Task: estimate the DFT (r2SCAN) result for Ta2S5 (space group Cmmm).
Answer: N(E) within ~0.2 eV of EF 0.431 states/eV per atom

Q: What does optB88-vdW give for HfZr3O8 (space group Pmmm) (at 6 GPa)?
A: The average volume per atom is 10.9 Å^3/atom.

Q: What does DFT-PBEsol give for VO2 (space group Fm-3m) (under 6 GPa)?
A: The net magnetic moment μ is 0.33 μB per atom.

Task: estimate the DFT-PBEsol result for NiAgAl6 (space group P-6m2).
Answer: theoretical band gap Eg 0.00 eV

Q: What does DFT-PBEsol give for ordered Sn0.25Si0.25Ge0.5 (space group Fmm2) ((001) plane strained biaxially by +1%)?
A: The longest center-to-vertex distance in the Si coordination polyhedron is 2.571 Å and the ε⊥ (normal to the (001) plane) is -0.860 %.

As measured, unstrained LaFe3B4O12 (R32) has a volume of 10.09 Å³/atom (diffraction).
Q: What does DFT (r2SCAN) give for huntite-type LaFe3B4O12 ((0001) plane strained biaxially by +1.5%) (remark: not the ground state)?
A: The average volume per atom is 10.4 Å^3/atom.

Task: estimate the DFT-PBEsol result for HfN (space group P63/mmc) (-1.6% uniaxial strain along [0001]) (remark: doubtful).
Answer: Fermi-surface average of vF 6.677 10⁵ m/s

Q: What does r2SCAN+rVV10 give for 1T-TaSe2 ((0001)-plane biaxial strain: -2.25%, cell clamped out of plane)?
A: The N(E) within ~0.2 eV of EF is 0.454 states/eV per atom, the Fermi-surface average of vF is 5.903 10⁵ m/s, the E_strained − E_unstrained is 13.35 meV per atom and the half-trace of the in-plane stress tensor (compression negative) is -4.290 GPa.

Q: What does DFT (LDA) give for tetragonal SiS2 (space group I-42d) (remark: doubtful: it includes the strain energy of another functional's geometry)?
A: The relative energy E_rel (reference: Ibam structure) is -15.95 meV per atom.

Task: estimate the DFT (r2SCAN) result for IrNiGeSi (space group Pmc21) (uniaxial strain ∥ [001]: +1.2%).
Answer: length of lattice vector a 3.377 Å, unit-cell edge length b 5.981 Å, unit-cell parameter c 5.474 Å, calculated density 10.56 g/cm3, avg. NN distance rNN 2.368 Å and minimum first-shell distance around Ge 2.353 Å

Q: What does optB88-vdW give for IrNi2Cu (space group P4/mmm)?
A: The net magnetic moment μ is 0.36 μB per atom.

Q: What does DFT (r2SCAN) give for Mo (space group Fm-3m)?
A: The N(E) within ~0.2 eV of EF is 1.200 states/eV per atom and the Fermi-surface average of vF is 5.597 10⁵ m/s.

Task: estimate the DFT-PBEsol result for LiErSe2 (space group R-3m).
Answer: average volume per atom 21.9 Å^3/atom

Q: What does DFT (LDA) give for Sr2HfPbO6 (space group Fm-3m)?
A: The average volume per atom is 14.2 Å^3/atom.

Task: estimate the LAK result for ZrPdTe2S2 (space group P2/m) (on the lattice of PtPdTe2S2).
Answer: N(E) within ~0.2 eV of EF 0.190 states/eV per atom

Q: What does RPBE+SOC give for WC-type MoP (uniaxial strain ∥ [0001]: -0.8%)?
A: The N(E) within ~0.2 eV of EF is 0.392 states/eV per atom and the Fermi-surface average of vF is 6.161 10⁵ m/s.

Q: What does PET-MAD-S 1.6 (machine-learned potential) give for Cs4ZnCl6 (space group Im-3m)?
A: The heat of formation is -2.00 eV atom⁻¹.

Q: What does DFT-PBE give for GeTaCSn (space group Pmm2)?
A: The heat of formation is 0.55 eV atom⁻¹.

Q: What does DFT-PBEsol give for HfGe2Si3N8 (space group Cm) (uniaxial strain ∥ [001]: +1.6%)?
A: The average electron effective mass is 0.36 m0.

In the lab, LiI (P63mc) shows an optical gap of 6.12 eV (film, exciton spectrum).
Q: What does GW (G₀W₀@PBE) give for wurtzite LiI ((0001) plane strained biaxially by +1.2%)?
A: The theoretical Eg (direct) is 6.347 eV.

Experimentally, ThSi2 (phase not stated) has a formation enthalpy of -170.8 kJ/mol (298 K).
Task: estimate the DFT (r2SCAN) result for ThSi2 (space group Fm-3m).
Answer: heat of formation 0.24 eV atom⁻¹

As measured, RuAs2 (Pnnm) has a = 5.41, b = 6.17 Å (on the paper's own axes) and a density of 8.25 g/cm³ (anduoite (marcasite type)).
Task: estimate the DFT-PBEsol result for anduoite (RuAs2).
Answer: length of lattice vector a 5.431 Å, unit-cell edge length b 6.171 Å, unit-cell parameter c 2.967 Å, calculated density 8.380 g/cm3, avg. NN distance rNN 2.435 Å and minimum first-shell distance around Ru 2.435 Å

Task: estimate the DFT-PBE result for PbLaScO4 (space group I4mm).
Answer: average electron effective mass 0.49 m0

Q: What does DFT-PBE give for ordered Cd0.5Hg0.5Se (space group P-4m2)?
A: The length of lattice vector a is 4.415 Å, the unit-cell parameter c is 6.223 Å, the calculated density is 6.446 g/cm3, the avg. NN distance rNN is 2.695 Å, the minimum first-shell distance around Se is 2.689 Å and the longest center-to-vertex distance in the Se coordination polyhedron is 2.713 Å.